DFT results

| crystal | space group | system | expt. | theory | mean atomic volume [Å3/atom] |
|---|---|---|---|---|---|
| Co2CuPtAl4 | P1 | uniaxially strained by +0.8% along [001] | - | PET-OMAD-S (machine-learned potential) | 13 |
| half-Heusler HfNiSi | - | - | - | PBE | 16 |
| TiSi3O8 | C2 | at a pressure of 9 GPa | - | SevenNet-l3i5 (machine-learned potential) | 12 |
| Pt2Mo-type VNi2 | Immm | uniaxially strained by +1.5% along [100] | unstrained VNi2 (Immm): volume = 11.57 Å³/atom (diffraction) | MEAM (force field) | 12 |
| AlNbO4 | P-4m2 | - | - | PBE | 10 |
| TaSTe | F-43m | - | - | r²SCAN | 25 |
| B1 CaS | - | -0.75% isotropic strain within the (001) plane | unstrained CaS (Fm-3m): volume = 23.03 Å³/atom (diffraction) | PET-MAD-S 1.6 (machine-learned potential) | 23 |
| ordered Ge0.875Si0.125 | Pmm2 | +3% isotropic strain within the (100) plane | - | PBE | 25 |
| cotunnite-type CaH2 | Pnma | -1.6% isotropic strain within the (010) plane | unstrained CaH2 (Pnma): volume = 11.98 Å³/atom (diffraction) | PBE | 12 |
| Nd2CuO4-type La2PdO4 | - | - | volume = 14.82 Å³/atom (diffraction) | MACE-MPA-0 (machine-learned potential) | 15 |
| Ba8NBi4F | C2/m | uniaxially strained by +1% along [001] | - | PET-MAD-S 1.6 (machine-learned potential) | 39 |
| 2H-LiNbS2 | - | - | volume = 15.49 Å³/atom (diffraction) | PBEsol | 15 |